Computed values

1. corundum-type In2O3 in R-3c, +2% isotropic strain within the (0001) plane: PBEsol average in-plane stress (tensile positive) 6.034 GPa
2. ordered Hf0.25Zr0.75O2 in P-4m2, uniaxial strain ε = +2.4% along [110]: AM05 electron band mass 0.79 m_e
3. BaSnZr2O6 in Amm2: r²SCAN (remark: doubtful: it includes the strain energy of another functional's geometry) formation energy per atom -3.10 eV/atom
4. NaCuCdTe2 in P-4m2: PBEsol (remark: doubtful: the gap is so narrow that the bands may be inverted) electron band mass 0.05 m_e
5. zinc-blende HgTe: r²SCAN (remark: without LO-TO splitting) highest-frequency Γ mode without LO–TO splitting 102 cm⁻¹; vs measured: HgTe (zinc blende, F-43m): highest zone-centre phonon 116 cm⁻¹ (film, 1.5 K, resonant Raman scattering)
6. AuInS2 in P3m1: PBEsol DOS within ~0.2 eV of E_F 0.189 states/eV per atom, Fermi-surface average of v_F 3.839 10⁵ m/s
7. Bi2S3 in R-3m, +0.75% isotropic strain within the (0001) plane: rev-vdW-DF2 energy relative to the unstrained structure 0.806 meV/atom, average in-plane stress (tensile positive) 0.697 GPa
8. Ta5NbRu6 in C2/m, under 2 GPa pressure: r²SCAN DOS within ~0.4 eV of E_F 0.766 states/eV per atom
9. SnC9Si6 in P3m1: PET-MAD-S 1.6 (machine-learned potential) C44 12.32 GPa
10. Ta4GeC3 in P-43m, +0.5% uniaxial strain along [001]: PET-OMAD-S (machine-learned potential) (remark: without LO-TO splitting) highest-frequency Γ mode without LO–TO splitting 681 cm⁻¹
11. Co3Pd in C2/m: PBEsol DOS within ~0.2 eV of E_F 1.009 states/eV per atom, spin polarisation in the vicinity of the Fermi level -72.25 %, largest on-site spin moment 1.733 μB
12. HfCl4 in P2/c: PBE+D3(BJ) calculated bandgap 3.89 eV
13. HgGa2Te4 in I-4: LDA calculated direct gap E_g,dir 0.541 eV
14. ordered Si0.5Ge0.5 in P63/mmc: rVV10 DOS within ~0.2 eV of E_F 0.372 states/eV per atom
15. AgCuGa2Se4 in I-4, -1% isotropic strain within the (001) plane: SevenNet-l3i5 (machine-learned potential) V/N 24.0 Å3/atom
16. 1T-PtS2 in P-3m1: vdW-DF-C09 (remark: doubtful: it relaxed to a cell whose proportions differ from the given one's by over 8%) C44 58.75 GPa, VRH Poisson's ratio 0.203